Computed values

Sc3HfAl8 [Cm]
functional: HSE12s
density of states within about 0.4 eV of the Fermi energy: 0.371 states/eV per atom

La5Ag3 [P4/mmm]
functional: PBEsol
lowest optical phonon frequency at Γ (imaginary shown as negative): 33.72 cm^-1

ScAuZnIn [F-43m]
functional: PBEsol
bulk modulus: 102 GPa

CaCrF5 [C2/m], substitutional Fe on the Cr site (site 1 of 2), sublattice concentration 1/4
functional: PBEsol+DMFT
largest paramagnetic-state d-shell local moment at long times: 4.827 μ_B
max. d-shell μ_inst: 4.843 μ_B

RuPd3Si3Ge [Pm]
functional: LDA
density of states within about 0.4 eV of the Fermi energy: 0.299 states/eV per atom

MnFe8Pt3 [Cmmm], neutral Fe antisite on the Pt site (next to 10 Fe and 2 Mn), 24 atoms/cell
functional: r2SCAN+SOC
remark: not the ground state
density of states within about 0.4 eV of the Fermi energy: 0.771 states/eV per atom
total magnetic moment per cell: 58.05 μ_B
maximum site-projected spin moment: 3.610 μ_B
largest orbital moment magnitude on any atom: 0.076 μ_B

YAuSi [P63/mmc], Ga substituting for Si, 1 in 8
functional: r2SCAN+SOC
density of states within about 0.4 eV of the Fermi energy: 0.421 states/eV per atom

Mg2Rh6C [Fm-3m], substitutional Ge on the C site, sublattice concentration 1/4
functional: LDA
remark: doubtful: it includes the strain energy of another functional's geometry
energy of substitution: 1.96 eV

CuFeSb, (100) surface slab, roughly 8 Å in thickness, outermost Cu sites occupied by Au
functional: rVV10
electron work function: 4.76 eV

Fr2AgInCl6 [Fm-3m], substitutional Zn on the In site, sublattice concentration 1/4
functional: HSE06
computed maximum gap around the Fermi energy: 2.419 eV
computed HOMO-LUMO gap: 0.000 eV

Y2Ir4RhB4 [Fmmm]
functional: SevenNet-0 (machine-learned potential)
Voigt–Reuss–Hill shear modulus: 54.05 GPa
Young's modulus (Voigt–Reuss–Hill average): 149.2 GPa
Poisson's ratio from the Hill-averaged bulk and shear moduli: 0.381

(110) Ta3Mo surface [Fm-3m], 6.9-Å-thick slab
functional: vdW-DF3-opt2
electron work function: 4.92 eV

SrMgSn [Pnma]
functional: PBEsol
V/N: 28.7 Å^3/atom
experiment: volume = 29.35 Å³/atom (diffraction)

Nb14WZn [P4/mmm], neutral vacant Nb site (site 1 of 5), 32 atoms/cell
functional: r2SCAN
density of states within about 0.4 eV of the Fermi energy: 1.058 states/eV per atom

TiVPtSe6 [Cm], free-standing 2D crystal, 2-layer
functional: r2SCAN+D3(BJ)
electron work function: 5.41 eV

In3GaAl2P6 [Pm], neutral vacant Al site (site 2 of 2), 24 atoms/cell
functional: r2SCAN
average outward displacement of the defect's nearest neighbors: -0.047 Å
largest host-atom relaxation distance: 0.315 Å